Compound	Space group	lab value	Functional	Result
Cs5Eu2F13	C2/m	-	r2SCAN	site-projected magnetic moment of Eu 5.49 Bohr magnetons
CuMg(SeO3)2	C2/m	-	r²SCAN+U	closest Se–O contact distance 1.63 Å; closest Cu–O contact distance 1.95 Å; closest Mg–O contact distance 2.03 Å
ScMg3In	R3m, #160	-	r2SCAN	wavelength of the dip in reflectivity 490 nm; dip reflectivity R_dip 50 %
Sr3In7Ga2	Cmmm, #65	-	r2SCAN	average Bader volume per Sr atom 21.0 Å3; average Bader volume per In atom 31.3 Å3; average Bader volume per Ga atom 26.2 Å3
Y2AgCuO4	P-6m2, #187	-	r2SCAN	m_e* in the ab plane 1.4 m_0; m_e*[001] 0.66 m_0
BiMgO3	P21/c	-	r2SCAN	K/G 2.16; longitudinal sound velocity v_L 5.56 km s⁻¹; shear sound velocity 2.98 km s⁻¹; mean sound speed 3.32 km s⁻¹; θ_D 423 K; κ_ph,min 1.2 W/(m K)
Cs3IrCl7	P4/mbm, #127	-	r²SCAN+rVV10	n(Cs 5p) per atom summed over filled states 6.0; centroid of the occupied Cs 5p PDOS (E_VBM = 0) -6.61 eV; n(Ir 5d) per atom summed over filled states 7.1; centroid of the occupied Ir 5d PDOS (E_VBM = 0) -3.00 eV; n(Cl 3p) per atom summed over filled states 5.5; centroid of the occupied Cl 3p PDOS (E_VBM = 0) -2.06 eV
TiV5Cr6	Immm, #71	-	r2SCAN	maximum ρλ over the transport axes 11.4 ×10⁻¹⁶ Ω m²; transport spin polarization -3 %
C5H11IN2OS	P-1, #2	-	r²SCAN+rVV10	hole effective mass at 4° from the normal to the ac plane 3.6 m_0; hole mass 13° off the c-axis 10 m_0; hole effective mass m_h* at 13° from [100] 41 m_0
BiGaV2O8	P-3m1, #164	-	r2SCAN	CBM effective mass 2.00 m_0
C3H9BF3P	P21/m, #11	volume = 9.65 Å³/atom (100 K, diffraction)	r²SCAN+rVV10	V/N 8.9 Å3/atom
Nb2Cr3Mn	P63/mmc, #194	-	r2SCAN	magnetic moment 0.00 μB per atom